Relaxed structures from a DFT study of Fe on Li's site in LiTaO3 (R3c)

They can include metastable forms and reference structures, such as a clean host or a free molecule. Learned potentials proposed many of the starting structures, and made any amorphous part.

A periodic cell (FeLi37O114Ta38, charge +4, atomic moments summing to 2.9 μB), relaxed in r2SCAN:
190
Lattice="7.706 10.3812 4.6005 12.8434 -1.483 -4.6005 -5.1374 11.8642 -4.6005" pbc="T T T"
Fe 7.708 10.38 -8.93
O 8.315 9.058 -7.677
O 6.26 10.515 -7.678
O 8.548 11.568 -7.678
Li 5.125 8.878 -6.888
Li 10.3 8.895 -6.887
Li 7.698 13.368 -6.888
Ta 10.3 5.941 -6.172
Ta 2.567 10.354 -6.172
Ta 10.256 14.845 -6.172
Ta 7.708 10.38 -6.066
O 9.622 7.489 -5.259
O 4.246 10.169 -5.259
O 9.255 13.485 -5.259
O 12.203 2.956 -5.215
O 9.266 4.622 -5.233
O 6.788 5.714 -5.235
O 11.923 5.714 -5.221
O 4.5 7.472 -5.243
O 6.723 9.026 -5.247
O 1.559 9.063 -5.221
O 11.831 9.056 -5.243
O -0.97 10.199 -5.214
O 9.373 10.205 -5.247
O 1.94 11.911 -5.233
O 7.028 11.91 -5.247
O 12.209 11.917 -5.234
O 4.126 13.51 -5.234
O 6.792 14.613 -5.244
O 11.917 14.609 -5.234
O 9.642 16.364 -5.222
O 11.891 17.985 -5.213
Li 10.288 3.006 -4.604
Li 2.563 7.415 -4.57
Li 7.716 7.388 -4.55
Li 12.847 7.407 -4.57
Li 0.031 11.831 -4.604
Li 5.112 11.868 -4.55
Li 10.294 11.883 -4.551
Li 7.712 16.317 -4.571
Li 12.803 16.302 -4.602
Ta 10.177 0.072 -3.956
Ta -2.453 13.395 -3.956
Ta 15.398 17.672 -3.957
Ta 7.733 4.444 -3.893
Ta 12.847 4.434 -3.876
Ta -0.011 8.902 -3.874
Ta 5.112 8.89 -3.872
Ta 10.295 8.877 -3.872
Ta 2.555 13.325 -3.893
Ta 7.715 13.372 -3.873
Ta 12.835 13.369 -3.893
Ta 10.286 17.803 -3.875
O 8.663 -0.198 -2.916
O 5.771 1.526 -2.925
O 10.945 1.503 -2.944
O 3.578 3.137 -2.938
O 8.718 3.106 -2.944
O 13.864 3.109 -2.938
O 6.061 4.238 -2.92
O 11.191 4.22 -2.944
O 3.214 5.99 -2.932
O 8.351 5.971 -2.931
O 13.48 5.96 -2.92
O 0.995 7.591 -2.92
O 6.144 7.578 -2.939
O 11.283 7.563 -2.927
O -1.668 8.685 -2.937
O 3.481 8.693 -2.927
O 8.632 8.686 -2.943
O 13.758 8.683 -2.931
O 0.632 10.443 -2.944
O 5.778 10.428 -2.945
O 10.917 10.427 -2.939
O 16.046 10.425 -2.938
O -1.598 12.015 -2.944
O 3.568 12.027 -2.931
O 8.713 12.029 -2.944
O 13.852 12.026 -2.92
O 0.904 13.143 -2.942
O 6.063 13.137 -2.939
O 11.205 13.143 -2.931
O 16.344 13.132 -2.924
O -1.932 14.842 -2.917
O 3.212 14.878 -2.921
O 8.36 14.885 -2.927
O 13.501 14.894 -2.945
O 1.008 16.483 -2.925
O 6.153 16.468 -2.931
O 11.299 16.476 -2.944
O 16.392 16.499 -2.917
O 3.5 17.579 -2.938
O 8.648 17.59 -2.92
O 13.776 17.622 -2.945
O 10.927 19.346 -2.937
Li 10.28 5.921 -2.3
Li 15.381 5.913 -2.284
Li 0.003 5.969 -2.285
Li 5.148 5.957 -2.272
Li 2.559 10.381 -2.299
Li 7.707 10.38 -2.279
Li 12.818 10.374 -2.274
Li 5.157 14.808 -2.274
Li 10.282 14.837 -2.298
Li 7.739 19.258 -2.285
Li 7.686 1.491 -2.245
Li 0.02 14.842 -2.244
Li 15.416 14.807 -2.246
Ta 0.077 3.033 -1.68
Ta 17.888 7.444 -1.68
Ta 5.16 20.663 -1.68
Ta 10.287 2.933 -1.603
Ta 5.162 3.009 -1.626
Ta 2.564 7.404 -1.575
Ta 7.71 7.417 -1.594
Ta 12.858 7.412 -1.575
Ta -0.03 11.87 -1.602
Ta 5.141 11.86 -1.594
Ta 10.274 11.863 -1.595
Ta 15.365 11.861 -1.626
Ta 2.597 16.27 -1.626
Ta 7.703 16.323 -1.575
Ta 12.867 16.337 -1.602
O 4.099 1.588 -0.677
O 17.128 11.651 -0.678
O 1.898 17.901 -0.676
O 1.631 -0.007 -0.572
O 1.659 2.743 -0.633
O 6.766 2.747 -0.628
O 4.492 4.481 -0.607
O 9.633 4.477 -0.635
O 1.547 6.083 -0.64
O 6.689 6.104 -0.628
O 11.846 6.088 -0.622
O 4.206 7.211 -0.606
O 9.355 7.196 -0.628
O 14.511 7.193 -0.641
O 1.922 8.942 -0.622
O 7.067 8.948 -0.642
O 12.205 8.932 -0.608
O 17.347 8.96 -0.634
O 19.742 10.31 -0.573
O 4.126 10.548 -0.627
O 9.27 10.542 -0.642
O 14.426 10.545 -0.607
O 11.922 11.637 -0.629
O 1.634 11.664 -0.635
O 6.787 11.653 -0.643
O 4.513 13.402 -0.629
O 9.643 13.399 -0.628
O 14.789 13.382 -0.628
O 1.568 15.012 -0.628
O 6.714 14.999 -0.607
O 11.858 14.999 -0.634
O 4.207 16.116 -0.608
O 9.356 16.111 -0.623
O 7.066 17.864 -0.639
O 4.114 19.437 -0.636
O 1.751 20.837 -0.573
Li 5.15 8.916 -0.054
Li 10.253 8.894 -0.06
Li 7.723 13.327 -0.059
Li 7.683 4.448 -0.005
Li 2.564 4.487 0.026
Li 15.383 8.871 0.025
Li 12.856 13.324 -0.006
Li 2.583 13.365 -0.005
Li 5.176 17.781 0.025
Ta 5.142 5.935 0.724
Ta 10.266 5.867 0.663
Ta 2.521 10.419 0.663
Ta 7.707 10.38 0.694
Ta 12.84 10.379 0.722
Ta 5.143 14.825 0.722
Ta 10.336 14.853 0.663
O 8.708 9.045 1.646
O 6.05 10.183 1.646
O 8.365 11.915 1.646
O 3.491 5.708 1.679
O 10.915 7.442 1.688
O 5.806 7.47 1.716
O 3.561 9.07 1.688
O 13.864 9.065 1.677
O 11.18 10.186 1.713
O 6.141 13.484 1.712
O 8.649 14.628 1.689
O 5.769 16.369 1.678
Li 7.736 7.377 2.164
Li 5.093 11.856 2.159
Li 10.294 11.906 2.155

A periodic cell (FeLi37O114Ta38, charge -1, atomic moments summing to 2.2 μB), relaxed in r2SCAN:
190
Lattice="7.706 10.3812 4.6005 12.8434 -1.483 -4.6005 -5.1374 11.8642 -4.6005" pbc="T T T"
Fe 7.913 10.534 -8.801
O 6.097 10.509 -7.474
O 8.427 8.886 -7.438
O 8.546 11.888 -7.36
Li 5.123 8.879 -6.836
Li 10.315 8.881 -6.83
Li 7.657 13.466 -6.804
Ta 10.262 5.928 -6.187
Ta 2.571 10.375 -6.193
Ta 7.726 10.405 -6.172
Ta 10.293 14.785 -6.204
O 12.209 3.011 -5.226
O 9.272 4.604 -5.224
O 6.789 5.728 -5.225
O 11.92 5.726 -5.233
O 4.493 7.46 -5.229
O 9.635 7.46 -5.217
O 11.838 9.049 -5.225
O 1.566 9.052 -5.228
O 6.694 9.062 -5.196
O -0.918 10.158 -5.241
O 4.207 10.171 -5.218
O 9.376 10.191 -5.198
O 1.917 11.906 -5.225
O 12.194 11.911 -5.217
O 4.129 13.503 -5.223
O 9.264 13.534 -5.181
O 6.772 14.623 -5.222
O 11.935 14.628 -5.217
O 9.65 16.37 -5.232
O 11.859 17.969 -5.218
O 7.024 11.904 -5.143
Li 10.279 2.962 -4.572
Li 2.572 7.416 -4.568
Li 7.705 7.43 -4.574
Li 12.841 7.413 -4.572
Li -0.032 11.878 -4.569
Li 5.126 11.851 -4.558
Li 10.27 11.877 -4.564
Li 7.726 16.3 -4.579
Li 12.851 16.316 -4.569
Ta 10.281 -0.014 -3.876
Ta 7.694 4.449 -3.879
Ta 12.842 4.452 -3.891
Ta -0.002 8.894 -3.892
Ta 5.152 8.896 -3.888
Ta 10.275 8.905 -3.882
Ta -2.692 13.298 -3.909
Ta 2.559 13.34 -3.884
Ta 7.688 13.328 -3.875
Ta 12.844 13.348 -3.888
Ta 10.27 17.775 -3.903
Ta 15.43 17.815 -3.889
O 8.616 -0.205 -2.925
O 5.777 1.526 -2.918
O 10.915 1.528 -2.92
O 3.578 3.125 -2.933
O 8.702 3.121 -2.925
O 13.835 3.157 -2.902
O 6.059 4.244 -2.923
O 11.19 4.239 -2.93
O 3.219 5.978 -2.925
O 8.353 5.979 -2.925
O 13.489 5.991 -2.938
O 1.005 7.573 -2.927
O 6.137 7.566 -2.916
O 11.277 7.575 -2.921
O -1.646 8.685 -2.929
O 3.487 8.688 -2.925
O 8.626 8.693 -2.923
O 13.762 8.693 -2.925
O 0.631 10.43 -2.931
O 5.772 10.428 -2.91
O 10.93 10.428 -2.912
O 16.055 10.434 -2.928
O -1.602 12.029 -2.913
O 3.563 12.023 -2.918
O 8.711 12.026 -2.907
O 13.846 12.026 -2.922
O 0.908 13.141 -2.929
O 11.199 13.142 -2.921
O 16.335 13.141 -2.918
O 6.043 13.158 -2.894
O -1.961 14.892 -2.907
O 3.207 14.872 -2.927
O 8.342 14.878 -2.915
O 13.494 14.878 -2.924
O 1.003 16.474 -2.924
O 6.136 16.463 -2.928
O 11.287 16.473 -2.926
O 16.421 16.458 -2.934
O 3.495 17.582 -2.93
O 8.626 17.583 -2.93
O 13.78 17.596 -2.927
O 10.911 19.321 -2.928
Li 7.697 1.479 -2.267
Li -0.001 5.933 -2.268
Li 5.139 5.923 -2.26
Li 10.275 5.931 -2.279
Li 15.413 5.928 -2.265
Li 2.558 10.378 -2.27
Li 7.703 10.377 -2.285
Li 12.849 10.381 -2.267
Li -0.037 14.822 -2.327
Li 5.125 14.831 -2.256
Li 10.272 14.83 -2.277
Li 15.415 14.83 -2.269
Li 7.723 19.265 -2.271
Ta 5.117 2.948 -1.561
Ta 0.028 2.967 -1.588
Ta 10.262 2.958 -1.59
Ta 2.573 7.419 -1.588
Ta 7.707 7.412 -1.584
Ta 12.844 7.41 -1.589
Ta 17.992 7.425 -1.581
Ta -0.029 11.87 -1.599
Ta 5.136 11.865 -1.578
Ta 10.282 11.864 -1.581
Ta 15.416 11.865 -1.581
Ta 2.565 16.31 -1.578
Ta 7.711 16.301 -1.588
Ta 12.85 16.314 -1.59
Ta 5.15 20.707 -1.631
O 1.963 0.018 -0.698
O 1.697 2.812 -0.66
O 4.123 1.656 -0.609
O 6.783 2.757 -0.623
O 4.499 4.506 -0.622
O 9.618 4.493 -0.633
O 1.571 6.094 -0.624
O 6.71 6.092 -0.618
O 11.844 6.077 -0.637
O 4.221 7.213 -0.622
O 9.358 7.204 -0.63
O 14.494 7.211 -0.63
O 1.925 8.945 -0.625
O 7.063 8.947 -0.627
O 12.203 8.945 -0.633
O 17.34 8.959 -0.626
O 4.13 10.542 -0.62
O 9.278 10.542 -0.621
O 14.413 10.535 -0.628
O 19.547 10.559 -0.625
O 1.63 11.652 -0.63
O 6.784 11.655 -0.618
O 11.93 11.663 -0.623
O 17.054 11.659 -0.614
O 4.483 13.39 -0.612
O 9.634 13.396 -0.623
O 14.763 13.397 -0.625
O 1.572 14.984 -0.62
O 6.702 14.989 -0.621
O 11.845 14.993 -0.628
O 4.218 16.1 -0.628
O 9.36 16.108 -0.627
O 1.926 17.841 -0.623
O 7.06 17.837 -0.63
O 4.136 19.407 -0.645
O 1.665 20.587 -0.615
Li 2.596 4.439 0.049
Li 7.697 4.443 0.036
Li 5.137 8.902 0.034
Li 10.281 8.892 0.008
Li 15.417 8.893 0.035
Li 2.559 13.338 0.034
Li 7.708 13.347 0.03
Li 12.845 13.35 0.043
Li 5.139 17.781 0.037
Ta 5.136 5.938 0.722
Ta 10.274 5.907 0.7
Ta 2.563 10.387 0.712
Ta 7.71 10.375 0.718
Ta 12.851 10.378 0.712
Ta 5.14 14.824 0.721
Ta 10.281 14.831 0.714
O 10.947 7.442 1.647
O 11.198 10.155 1.65
O 3.498 5.738 1.68
O 5.791 7.471 1.679
O 8.709 9.03 1.65
O 3.574 9.068 1.68
O 13.843 9.051 1.672
O 6.062 10.183 1.674
O 8.364 11.903 1.679
O 6.152 13.506 1.672
O 8.625 14.63 1.662
O 5.786 16.355 1.676
Li 7.713 7.393 2.327
Li 5.138 11.878 2.346
Li 10.303 11.853 2.324

A periodic cell (FeLi15O48Ta16, charge +2, atomic moments summing to 4.8 μB), relaxed in r2SCAN with forces of up to 0.45 eV/Å left:
80
Lattice="5.1374 -8.8982 0 -5.1374 -8.8982 0 -5.1374 -2.9661 -9.201" pbc="T T T"
Li -5.162 -11.817 -9.176
Li -7.658 -7.408 -9.173
Li -2.596 -7.444 -9.179
Ta -5.138 -14.826 -8.452
Ta -7.727 -10.353 -8.454
Ta -5.113 -5.921 -8.451
Ta -2.582 -10.399 -8.447
O -4.192 -19.449 -7.456
O -4.14 -16.148 -7.487
O -6.783 -15.025 -7.488
O -1.642 -15.027 -7.526
O -4.489 -13.297 -7.492
O -6.704 -11.691 -7.53
O -1.604 -11.692 -7.456
O -4.23 -10.58 -7.504
O -7.056 -8.833 -7.51
O -1.923 -8.849 -7.528
O -4.13 -7.257 -7.505
O -4.476 -4.425 -7.463
Li -5.138 -8.885 -7.055
Li -2.55 -13.348 -6.873
Li -0.018 -8.912 -6.88
Li -2.575 -4.422 -6.872
Ta -2.587 -16.306 -6.191
Ta -5.134 -11.878 -6.193
Ta -0.003 -11.862 -6.207
Ta -2.552 -7.397 -6.196
O -3.538 -17.611 -5.183
O -3.216 -14.763 -5.223
O -6.151 -13.194 -5.223
O -1.024 -13.156 -5.198
O -3.525 -12.043 -5.183
O -5.828 -10.341 -5.195
O -0.609 -10.317 -5.203
O -3.544 -8.762 -5.199
O -6.05 -7.577 -5.192
O -0.915 -7.612 -5.21
O -3.217 -5.916 -5.189
O -3.505 -3.194 -5.194
Li -0.007 -14.746 -4.642
Li -2.497 -10.408 -4.647
Li 2.503 -10.412 -4.65
Li -0.001 -5.927 -4.531
Ta -5.135 -8.899 -4.048
Ta -2.592 -13.374 -3.902
Ta -0.024 -8.859 -3.901
Ta -2.533 -4.443 -3.906
O -1.565 -14.649 -2.899
O -4.217 -13.554 -2.909
O 0.92 -13.572 -2.924
O -1.943 -11.793 -2.928
O 1.022 -10.205 -2.921
O -1.635 -9.101 -2.894
O 0.642 -7.355 -2.913
O -1.558 -5.761 -2.912
O -1.934 -2.92 -2.899
O -1.541 -17.974 -2.778
O -4.208 -10.141 -2.791
O -4.529 -7.472 -2.778
Li -0.003 -11.851 -2.404
Li -2.533 -7.397 -2.276
Li 2.542 -7.38 -2.279
Li -0.017 -2.995 -2.28
Ta 0.03 -14.714 -1.614
Ta -2.498 -10.457 -1.615
Ta 2.46 -10.409 -1.614
Ta -0.002 -5.929 -1.565
Fe -5.14 -8.886 -1.181
O -0.959 -16.208 -0.633
O -0.678 -13.282 -0.594
O -3.546 -11.684 -0.587
O 1.568 -11.73 -0.592
O -0.903 -10.563 -0.59
O -3.292 -8.855 -0.637
O 1.929 -8.871 -0.591
O -1.04 -7.241 -0.621
O 1.654 -6.164 -0.61
O -3.519 -6.116 -0.587
O -0.619 -4.367 -0.621
O -0.893 -1.611 -0.634

A periodic cell (FeLi15O48Ta16, charge +4, net moment 3 μB), relaxed in HSE06 with forces of up to 0.16 eV/Å left:
80
Lattice="5.1374 -8.8982 0 -5.1374 -8.8982 0 -5.1374 -2.9661 -9.201" pbc="T T T"
Li -7.647 -16.268 -9.185
Li -2.637 -16.285 -9.191
Li -5.12 -11.937 -9.196
Fe 0.007 -11.865 -8.873
Ta -5.138 -14.828 -8.467
Ta -7.584 -10.355 -8.523
Ta -2.648 -10.292 -8.519
Ta -5.174 -6.051 -8.526
O -4.291 -19.597 -7.638
O -1.43 -11.716 -7.636
O -4.546 -4.276 -7.64
O -4.118 -16.131 -7.516
O -6.773 -15.054 -7.517
O -1.636 -15.051 -7.52
O -4.512 -13.29 -7.523
O -6.694 -11.687 -7.515
O -4.153 -10.601 -7.491
O -7.103 -8.893 -7.494
O -1.935 -8.845 -7.526
O -4.147 -7.197 -7.496
Li -5.152 -17.759 -6.954
Li -2.586 -13.381 -6.959
Li -7.664 -13.347 -6.948
Li -5.133 -8.898 -6.759
Ta -2.595 -16.323 -6.162
Ta -5.114 -11.888 -6.16
Ta -2.56 -7.387 -6.161
Ta 0 -11.867 -6.014
O -3.621 -17.632 -5.218
O -3.2 -14.799 -5.179
O -6.13 -13.166 -5.177
O -0.963 -13.221 -5.177
O -3.47 -12.115 -5.21
O -5.73 -10.338 -5.237
O -0.687 -10.349 -5.182
O -3.584 -8.692 -5.234
O -6.089 -7.653 -5.23
O -0.944 -7.622 -5.174
O -3.18 -5.841 -5.219
O -3.481 -3.125 -5.179
Li -5.139 -14.83 -4.653
Li -2.655 -10.371 -4.627
Li -7.651 -10.312 -4.625
Li -5.098 -6.012 -4.622
Ta -2.575 -13.415 -3.875
Ta -5.139 -8.898 -3.885
Ta -0.049 -8.865 -3.875
Ta -2.515 -4.423 -3.872
O -1.65 -18.021 -2.952
O -4.507 -7.35 -2.953
O -4.205 -13.572 -2.894
O 0.96 -13.56 -2.876
O -1.942 -11.845 -2.881
O -4.112 -10.211 -2.948
O 0.992 -10.186 -2.877
O 0.624 -7.365 -2.896
O -1.552 -5.752 -2.893
O -1.909 -2.916 -2.855
O -1.574 -14.68 -2.847
O -1.648 -9.092 -2.849
Li -2.579 -16.353 -2.414
Li -5.1 -11.853 -2.426
Li -2.593 -7.386 -2.426
Li 0.005 -11.866 -2.231
Ta 0.086 -14.792 -1.634
Ta -2.572 -10.484 -1.644
Ta 2.493 -10.329 -1.638
Ta 0.004 -5.935 -1.64
O -0.589 -13.342 -0.603
O -3.619 -11.701 -0.627
O 1.585 -11.633 -0.599
O -0.986 -10.605 -0.598
O 1.961 -8.801 -0.635
O -1 -7.28 -0.625
O -3.464 -6.181 -0.626
O 1.666 -6.126 -0.621
O -0.664 -4.389 -0.627
O -0.793 -16.381 -0.516
O -3.515 -8.91 -0.517
O -0.824 -1.401 -0.516

A periodic cell (FeLi15O48Ta16, charge +2, net moment 5 μB), relaxed in HSE06:
80
Lattice="5.1374 -8.8982 0 -5.1374 -8.8982 0 -5.1374 -2.9661 -9.201" pbc="T T T"
Li -7.671 -16.294 -9.179
Li -2.604 -16.298 -9.185
Li -5.125 -11.903 -9.186
Fe 0.007 -11.866 -9.071
Ta -5.138 -14.83 -8.464
Ta -7.624 -10.351 -8.486
Ta -2.634 -10.33 -8.485
Ta -5.152 -6.019 -8.489
O -4.223 -19.55 -7.592
O -1.508 -11.678 -7.585
O -4.545 -4.357 -7.595
O -4.124 -16.137 -7.513
O -1.64 -15.053 -7.519
O -6.774 -15.048 -7.515
O -4.506 -13.293 -7.521
O -6.692 -11.689 -7.515
O -4.197 -10.59 -7.499
O -7.072 -8.862 -7.499
O -1.938 -8.841 -7.526
O -4.137 -7.236 -7.497
Li -5.131 -17.797 -6.93
Li -7.708 -13.348 -6.919
Li -2.567 -13.342 -6.925
Li -5.134 -8.899 -6.787
Ta -2.581 -16.311 -6.161
Ta -5.131 -11.881 -6.161
Ta -2.556 -7.407 -6.161
Ta 0.001 -11.867 -6.105
O -3.587 -17.626 -5.216
O -3.202 -14.786 -5.2
O -6.136 -13.176 -5.196
O -0.992 -13.19 -5.209
O -3.488 -12.091 -5.214
O -5.75 -10.337 -5.225
O -0.644 -10.337 -5.214
O -3.575 -8.711 -5.222
O -6.076 -7.637 -5.219
O -0.93 -7.624 -5.195
O -3.189 -5.869 -5.221
O -3.492 -3.165 -5.211
Li -5.136 -14.828 -4.609
Li -7.679 -10.354 -4.596
Li -2.604 -10.376 -4.593
Li -5.117 -5.966 -4.592
Ta -2.574 -13.375 -3.879
Ta -5.138 -8.898 -3.878
Ta -0.018 -8.883 -3.88
Ta -2.547 -4.444 -3.877
O -1.637 -18.017 -2.927
O -1.567 -14.657 -2.888
O -4.206 -13.564 -2.906
O 0.941 -13.56 -2.907
O -1.939 -11.827 -2.91
O -4.122 -10.203 -2.924
O 1.002 -10.199 -2.904
O -1.632 -9.109 -2.892
O -4.509 -7.362 -2.929
O 0.631 -7.367 -2.907
O -1.56 -5.756 -2.902
O -1.932 -2.921 -2.898
Li -2.562 -16.332 -2.32
Li -5.125 -11.851 -2.337
Li 0 -11.866 -2.261
Li -2.585 -7.413 -2.324
Ta 0.042 -14.797 -1.608
Ta -2.555 -10.438 -1.611
Ta 2.519 -10.368 -1.611
Ta 0.003 -5.936 -1.612
O -0.919 -16.223 -0.596
O -0.612 -13.311 -0.613
O -3.587 -11.691 -0.617
O 1.57 -11.671 -0.608
O -0.947 -10.602 -0.609
O -3.311 -8.88 -0.601
O 1.952 -8.834 -0.625
O -1.004 -7.258 -0.623
O -3.488 -6.158 -0.617
O 1.651 -6.139 -0.621
O -0.641 -4.395 -0.625
O -0.899 -1.587 -0.596

A periodic cell (FeLi15O48Ta16, charge +1, net moment 4 μB), relaxed in HSE06 with forces of up to 0.12 eV/Å left:
80
Lattice="5.1374 -8.8982 0 -5.1374 -8.8982 0 -5.1374 -2.9661 -9.201" pbc="T T T"
Li -7.68 -16.295 -9.182
Li -2.591 -16.305 -9.18
Li -5.127 -11.893 -9.185
Fe 0.005 -11.851 -9.057
Ta -5.138 -14.831 -8.474
Ta -7.644 -10.354 -8.484
Ta -2.631 -10.343 -8.48
Ta -5.145 -6.006 -8.485
O -4.52 -4.402 -7.554
O -4.189 -19.5 -7.538
O -4.124 -16.135 -7.516
O -6.774 -15.052 -7.521
O -1.635 -15.048 -7.516
O -4.51 -13.294 -7.523
O -6.698 -11.687 -7.512
O -1.566 -11.673 -7.535
O -4.221 -10.583 -7.51
O -7.056 -8.846 -7.514
O -1.938 -8.849 -7.519
O -4.135 -7.257 -7.506
Li -5.129 -17.786 -6.891
Li -2.579 -13.349 -6.896
Li -2.567 -4.461 -6.898
Li -5.138 -8.898 -6.808
Ta -2.571 -16.311 -6.169
Ta -5.14 -11.875 -6.169
Ta -0.002 -11.864 -6.15
Ta -2.559 -7.418 -6.168
O -3.576 -17.622 -5.22
O -3.196 -14.78 -5.217
O -6.143 -13.177 -5.212
O -0.996 -13.175 -5.215
O -3.499 -12.083 -5.218
O -5.757 -10.336 -5.219
O -0.631 -10.34 -5.217
O -3.572 -8.718 -5.214
O -6.072 -7.633 -5.213
O -0.925 -7.631 -5.211
O -3.191 -5.881 -5.226
O -3.504 -3.174 -5.214
Li -2.554 -19.262 -4.583
Li -5.132 -14.831 -4.602
Li -2.587 -10.383 -4.584
Li -5.122 -5.951 -4.587
Ta -2.568 -13.356 -3.882
Ta -5.137 -8.9 -3.872
Ta -0.006 -8.898 -3.88
Ta -2.564 -4.446 -3.883
O -1.637 -18.017 -2.922
O -1.567 -14.651 -2.907
O -4.206 -13.561 -2.915
O 0.936 -13.558 -2.922
O -1.933 -11.822 -2.925
O -4.123 -10.206 -2.92
O 1.004 -10.205 -2.915
O -1.628 -9.111 -2.913
O -4.508 -7.363 -2.925
O 0.637 -7.367 -2.917
O -1.563 -5.759 -2.912
O -1.936 -2.925 -2.916
Li -2.563 -16.327 -2.306
Li -5.128 -11.857 -2.308
Li 0.002 -11.865 -2.274
Li -2.577 -7.412 -2.314
Ta 0.02 -14.808 -1.597
Ta -2.555 -10.41 -1.596
Ta 2.545 -10.384 -1.593
Ta 0.002 -5.937 -1.611
O -0.987 -16.139 -0.611
O -0.618 -13.299 -0.621
O -3.579 -11.69 -0.618
O 1.564 -11.685 -0.615
O -0.932 -10.603 -0.616
O -3.196 -8.864 -0.625
O 1.953 -8.844 -0.623
O -0.995 -7.247 -0.619
O -3.496 -6.155 -0.619
O 1.638 -6.136 -0.616
O -0.635 -4.407 -0.623
O -0.932 -1.686 -0.617

A periodic cell (FeLi15O48Ta16, net moment 3 μB), relaxed in HSE06 with forces of up to 0.11 eV/Å left:
80
Lattice="5.1374 -8.8982 0 -5.1374 -8.8982 0 -5.1374 -2.9661 -9.201" pbc="T T T"
Li -5.145 -11.867 -9.187
Li -7.697 -7.427 -9.184
Li -2.571 -7.412 -9.183
Fe -5.002 -2.95 -8.915
Ta -5.14 -14.828 -8.49
Ta -7.709 -10.388 -8.493
Ta -2.602 -10.373 -8.488
Ta -5.133 -5.945 -8.497
O -4.125 -16.123 -7.522
O -6.77 -15.053 -7.524
O -1.621 -15.031 -7.521
O -4.519 -13.292 -7.533
O -6.726 -11.696 -7.513
O -1.597 -11.7 -7.507
O -4.222 -10.593 -7.525
O -1.937 -8.863 -7.522
O -7.065 -8.828 -7.531
O -4.123 -7.255 -7.526
O -4.464 -4.446 -7.47
O -4.183 -19.402 -7.418
Li -2.585 -13.362 -6.868
Li -5.148 -8.896 -6.892
Li -0.01 -8.847 -6.857
Li -2.542 -4.472 -6.845
Ta -2.553 -16.331 -6.202
Ta -5.147 -11.868 -6.182
Ta 0.005 -11.842 -6.174
Ta -2.577 -7.422 -6.188
O -3.572 -17.607 -5.216
O -3.191 -14.78 -5.236
O -6.148 -13.18 -5.225
O -1.008 -13.169 -5.202
O -3.517 -12.08 -5.221
O -5.77 -10.335 -5.227
O -0.656 -10.333 -5.187
O -3.574 -8.726 -5.22
O -6.064 -7.629 -5.219
O -0.928 -7.634 -5.232
O -3.188 -5.89 -5.223
O -3.498 -3.174 -5.191
Li -2.583 -10.39 -4.591
Li 2.569 -10.37 -4.587
Li -5.127 -5.93 -4.598
Li 0.007 -5.938 -4.59
Ta -2.565 -13.371 -3.908
Ta -5.139 -8.898 -3.884
Ta -0.013 -8.901 -3.893
Ta -2.573 -4.444 -3.881
O -1.64 -18.016 -2.932
O -1.574 -14.664 -2.909
O -4.201 -13.561 -2.926
O 0.932 -13.567 -2.919
O -1.937 -11.821 -2.932
O -4.13 -10.211 -2.93
O 1.01 -10.201 -2.92
O -1.636 -9.105 -2.918
O -4.511 -7.369 -2.928
O 0.626 -7.368 -2.924
O -1.566 -5.756 -2.908
O -1.93 -2.927 -2.913
Li 0.006 -11.866 -2.305
Li -2.572 -7.414 -2.289
Li 2.544 -7.428 -2.312
Li 0.006 -2.976 -2.299
Ta -0.004 -14.827 -1.592
Ta -2.552 -10.418 -1.624
Ta 2.558 -10.382 -1.594
Ta 0 -5.936 -1.593
O -3.155 -8.835 -0.672
O -0.983 -16.15 -0.609
O -0.63 -13.305 -0.624
O -3.57 -11.69 -0.621
O 1.561 -11.686 -0.625
O -0.934 -10.601 -0.629
O 1.946 -8.847 -0.63
O -0.982 -7.223 -0.597
O -3.507 -6.154 -0.621
O 1.649 -6.15 -0.623
O -0.617 -4.408 -0.617
O -0.937 -1.706 -0.621

A periodic cell (FeLi15O48Ta16, charge -1, net moment 2 μB), relaxed in HSE06 with forces of up to 0.11 eV/Å left:
80
Lattice="5.1374 -8.8982 0 -5.1374 -8.8982 0 -5.1374 -2.9661 -9.201" pbc="T T T"
Li -5.14 -11.862 -9.181
Li -7.684 -7.419 -9.172
Fe 0.003 -11.93 -8.894
Ta -5.142 -14.827 -8.487
Ta -7.671 -10.386 -8.518
Ta -2.604 -10.365 -8.499
Ta -5.118 -5.974 -8.517
O -4.201 -19.43 -7.491
O -4.131 -16.12 -7.519
O -6.771 -15.05 -7.523
O -1.634 -15.027 -7.514
O -4.509 -13.291 -7.527
O -6.709 -11.701 -7.516
O -1.627 -11.682 -7.47
O -4.236 -10.582 -7.531
O -7.094 -8.85 -7.494
O -1.925 -8.858 -7.525
O -4.126 -7.284 -7.513
O -4.464 -4.475 -7.435
Li -5.123 -17.779 -6.872
Li -5.157 -8.909 -6.918
Li -2.546 -4.465 -6.856
Li -2.578 -13.37 -6.842
Ta -2.535 -16.303 -6.213
Ta -5.14 -11.862 -6.184
Ta 0.022 -11.868 -6.222
Ta -2.577 -7.431 -6.187
O -3.566 -17.586 -5.19
O -3.217 -14.774 -5.215
O -6.133 -13.178 -5.224
O -1.013 -13.164 -5.195
O -3.51 -12.07 -5.22
O -5.767 -10.327 -5.226
O -0.625 -10.329 -5.202
O -3.558 -8.733 -5.203
O -6.051 -7.618 -5.214
O -0.93 -7.624 -5.226
O -3.182 -5.895 -5.222
O -3.47 -3.177 -5.199
Li -2.576 -19.264 -4.617
Li 0.004 -14.81 -4.611
Li -2.542 -10.405 -4.585
Li 0.012 -5.939 -4.582
Ta -2.555 -13.377 -3.918
Ta -5.138 -8.895 -3.881
Ta 0.003 -8.919 -3.928
Ta -2.577 -4.428 -3.896
O -1.636 -18.003 -2.923
O -1.561 -14.662 -2.913
O -4.211 -13.555 -2.913
O 0.928 -13.557 -2.93
O -1.969 -11.826 -2.903
O -4.144 -10.202 -2.915
O 1.011 -10.215 -2.917
O -1.641 -9.109 -2.917
O -4.498 -7.364 -2.924
O 0.605 -7.378 -2.901
O -1.57 -5.75 -2.92
O -1.923 -2.921 -2.916
Li -0.024 -11.869 -2.317
Li -2.561 -7.426 -2.299
Li 2.553 -7.411 -2.294
Li 0.011 -2.975 -2.275
Ta 0.012 -14.827 -1.591
Ta -2.537 -10.383 -1.629
Ta 2.549 -10.386 -1.604
Ta 0.012 -5.932 -1.635
O -1.003 -16.125 -0.623
O -0.621 -13.294 -0.63
O -3.564 -11.666 -0.593
O 1.57 -11.687 -0.616
O -0.92 -10.593 -0.622
O 1.945 -8.851 -0.622
O -3.207 -8.838 -0.633
O -0.999 -7.219 -0.588
O -3.499 -6.131 -0.621
O 1.645 -6.144 -0.622
O -0.625 -4.41 -0.611
O -0.934 -1.721 -0.648
Li -2.57 -13.34 -0.004
